monoclinic AlInN2 in P2/m, no. 10, ordered, space group P2/m, 56% unlike pairs by PET-OMAD-S (machine-learned potential) -> V/N 10.5 Å³/atom
rhombohedral GaInO3 in R32, no. 155 by r2SCAN meta-GGA -> V/N 11.2 Å³/atom [lab value: GaInO3 (P63/mmc): volume 11.42 Å³/atom (diffraction)]
cubic strontium hexaboride (SrB6) in Pm-3m, no. 221 by r2SCAN meta-GGA -> lowest zone-centre optic mode frequency (negative when imaginary) 170.0 cm^-1
trigonal Al4TeSeS2 in P3m1, no. 156, (0001)-plane biaxial strain: +1.5% by SevenNet-l3i5+D3(BJ) (machine-learned potential) (remark: without LO-TO splitting) -> highest phonon wavenumber at q = 0 (without LO–TO splitting) 512 cm^-1
tetragonal PbCdSe2 in P4/mmm, no. 123 by DFT (PBEsol) -> stiffness matrix element C13 25.80 GPa, stiffness matrix element C33 128.9 GPa, stiffness matrix element C44 17.86 GPa, VRH Poisson's ratio 0.303, polycrystalline longitudinal sound velocity 3.499 km s⁻¹, aggregate shear-wave velocity V_S 1.861 km s⁻¹
orthorhombic GaAl7 in Cmmm, no. 65, [010] axis strained uniaxially by -1% by DFT (PBEsol) (remark: doubtful: the k-mesh, or the interpolation on it, may be too coarse) -> lattice constant a 8.238 Å, c-axis lattice parameter 2.817 Å, average distance from each atom to its closest neighbor 2.801 Å, distance from aluminum to the closest atom in its first coordination shell 2.798 Å, d_max from Al to its first coordination shell 2.886 Å, average transverse strain 0.324 %
monoclinic Ta5Pt3Si8 in Pm, no. 6, (001)-plane biaxial strain: +2.25% by r2SCAN meta-GGA -> density of states N(E) averaged over approximately E_F ± 0.4 eV 0.403 states/eV per atom, elastic strain energy 9.647 meV per atom, mean biaxial stress (tension positive) 3.897 GPa
B2 AuMn in Pm-3m by DFT (PBEsol) (remark: not the ground state) -> magnetic moment per atom 2.02 Bohr magnetons per atom
trigonal WMnS2Se2 in P3m1, no. 156 by rev-vdW-DF2 -> V/N 18.4 Å³/atom
cubic Ca3In in Fm-3m, no. 225 by rSCAN -> density of states N(E) averaged over approximately E_F ± 0.2 eV 0.656 states/eV per atom, Fermi-surface average of v_F 4.286 10⁵ m/s
rhombohedral Cu2Cd3P10 in R3m, no. 160, [1-100] axis strained uniaxially by +0.5% by DFT (PBEsol) -> V/N 18.9 Å³/atom
Al2SeS in P3m1, +4.5% biaxial strain in the (0001) plane by PET-OMAD-S+D3(BJ) (machine-learned potential) -> V/N 23.2 Å³/atom